Compound & Symmetry & System & Functional & Remark & Result & observed \\
\hline
Ga2AlN3 & R3 & - & GW (G₀W₀@PBE) & - & calculated bandgap 3.96 eV & Ga2AlN3 (alloy, P63mc): band gap 4.09 eV (film, photoluminescence peak) \\
Hf$_{2}$Au$_{3}$Ga$_{3}$ intermetallic & No. 38 & - & PBE & - & density of states N(E) averaged over approximately E$_{F}$ ± 0.2 eV 0.511 states/eV per atom & - \\
In3Al2N5 & I-4m2 & - & PBEsol & - & density 5.853 g/cm^3; average distance from each atom to its closest neighbor 2.034 Å; a-axis length 3.352 Å; c 23.65 Å; mean N-site bond distance (CN = 4) 2.057 Å & - \\
Ga2SbBr & P-6m2 & - & LDA & - & volume per atom 28.0 A^3/atom & - \\
sphalerite ZnTe & - & - & PET-MAD-S 1.6 (machine-learned potential) & without LO-TO splitting & top zone-centre optical mode 179 cm^-1 & highest zone-centre phonon 176.8 cm⁻¹ (inelastic neutron scattering at room temperature) \\
tantalum niobium tungsten carbide (TaNbWC$_{3}$) & No. 156 & (0001)-plane biaxial strain: -0.5% & r2SCAN & - & volume per atom 10.9 A^3/atom & - \\
NaTi$_{2}$CAs & No. 99 & -3.6% axial strain in the [100] direction & PBE & doubtful & density of states N(E) averaged over approximately E$_{F}$ ± 0.2 eV 0.490 states/eV per atom & - \\
Al8P3As2Sb3 & P3m1 & on the lattice of Ga8P3As2Sb3 & PBE & doubtful: the gap is so narrow that the bands may be crossed or inverted & calculated direct band gap 0.092 eV & - \\
Ga4Sb3N & P-43m & - & PBEsol & - & calculated bandgap 0.00 eV & - \\
cubic BaSnO$_{3}$ & No. 221 & -1.5% axial strain in the [110] direction & PET-OMat-S (machine-learned potential) & - & strain energy per atom 2.315 meV atom⁻¹; stress along the uniaxial loading direction (positive for tension) -3.363 GPa & - \\
zinc-blende BeSe & - & +2% axial strain in the [110] direction & HSE06@PBE & - & calculated direct band gap 5.255 eV & unstrained BeSe (zincblende, F-43m): smallest direct gap 5.5 eV (direct gap at zone centre) \\
HfZrNbSe6 & P3m1 & on the lattice of HfZrNbS6 & LDA & - & density of states N(E) averaged over approximately E$_{F}$ ± 0.2 eV 0.383 states/eV per atom & - \\
Si4Ge3C & P-43m & +2% biaxial strain in the (111) plane & PBEsol & - & strain energy per atom 9.745 meV atom⁻¹; mean in-plane stress (negative in compression) 4.265 GPa & - \\
cadmium mercury telluride (Cd$_{4}$HgTe$_{5}$) & No. 44 & uniaxial strain ∥ [100]: +1.5%, transverse dimensions constant & LDA & - & calculated bandgap 0.32 eV & unstrained Cd4HgTe5 (alloy, F-43m): band gap 1.05 eV (300 K, optical transmission) \\
strontium chromium oxide (Sr$_{2}$Cr$_{2}$O$_{5}$) & No. 55 & - & PBE+U & - & volume per atom 13.3 A^3/atom & - \\
L12 Fe$_{3}$Pt & - & (001)-plane biaxial strain: +1% & PBE & - & density of states N(E) averaged over approximately E$_{F}$ ± 0.2 eV 1.067 states/eV per atom; average Fermi velocity 2.896 10⁵ m/s; DOS spin polarization near E$_{F}$ -64.71 %; maximum local spin moment 2.703 Bohr magnetons; strain energy per atom 0.125 meV atom⁻¹; mean in-plane stress (negative in compression) 0.200 GPa & unstrained Fe3Pt (Pm-3m): ordered moment 2.7 μB (for Fe) \\
titanium vanadium tungsten nitride (TiVW$_{2}$N$_{2}$) & No. 5 & - & PET-OMat-S (machine-learned potential) & - & volume per atom 11.9 A^3/atom & - \\
vanadium molybdenum sulfide (VMoS$_{2}$) & No. 164 & - & PBEsol & - & density of states N(E) averaged over approximately E$_{F}$ ± 0.2 eV 0.744 states/eV per atom; average Fermi velocity 4.398 10⁵ m/s & - \\
Hg$_{3}$SSe$_{2}$ & No. 119 & constrained to the Cd$_{3}$SSe$_{2}$ lattice & PBEsol & - & modulus of rigidity (Hill average) 13.20 GPa; Young's modulus (Voigt–Reuss–Hill average) 36.98 GPa; C$_{11}$ 86.40 GPa; C$_{12}$ 43.09 GPa; C$_{13}$ 57.44 GPa; C$_{33}$ 70.79 GPa & - \\
cubic GeTiO$_{3}$ & - & - & SevenNet-l3i5 (machine-learned potential) & - & compression modulus 200 GPa & - \\
rutile-type RuO$_{2}$ & - & (001)-plane biaxial strain: -2.4% & PBEsol & - & strain perpendicular to the (001) plane 1.766 % & - \\
LaSO & Cmce & +1.5% uniaxial strain along [100] & PBEsol & doubtful & hole eff. mass (directional harmonic avg.) 0.831 m_0 & - \\
WTaS3Se & P3m1 & - & optB88-vdW & - & heat of formation -1.05 eV atom⁻¹ & - \\
Sn4Ge2Se3Te3 & P2/m & at 2 GPa & r2SCAN & - & longest Te bond length in the first coordination shell 3.051 Å; relative change in volume ΔV/V$_{0}$ -3.611 % & - \\